Formula & Space group & Case & measured & Functional & Cell volume per atom [Å³/atom] \\
\hline
chalcopyrite AgGaS$_2$ & I$\bar{4}$2d & - & volume 21.30 Å³/atom (diffraction) & DFT-HSE06 & 21.7 \\
RhPd$_7$ & Fm$\bar{3}$m & - & - & DFT (LDA) & 14.0 \\
Rh$_3$Co$_{13}$ & Cmm2 & - & - & DFT-PBEsol & 11.1 \\
Os4Pt5 & I4/mmm & - & - & DFT-PBEsol & 14.5 \\
Al$_2$B$_2$NAs$_3$ & Amm2 & - & - & DFT-HSE06 & 15.3 \\
KMn$_3$O$_6$ & C2/m & - & - & DFT-r2SCAN & 13.4 \\
MnOBr & Pmmn & - & - & BEEF-vdW & 19.5 \\
RhPdIn$_2$ & P4/mmm & P4/mmm-ordered, unlike-pair fraction 67% & - & DFT-PBEsol & 16.7 \\
Ni$_4$Cu$_5$Al$_3$ & P3m1 & - & - & DFT-HSE06 & 11.7 \\
Ag2O3 & Fdd2 & -2% biaxial strain in the (100) plane & unstrained Ag2O3 (Fdd2): volume 12.36 Å³/atom (diffraction) & MACE-MPA-0 (machine-learned potential) & 13.1 \\
KTlBa2Br6 & R3 & - & - & DFT-PBEsol & 41.1 \\
C$_4$HN$_5$ & P2$_1$/c & at 6 GPa & C4HN5 (P21/c) at ambient pressure: volume 12.52 Å³/atom (110 K, diffraction) & r2SCAN+D3(BJ) & 9.9 \\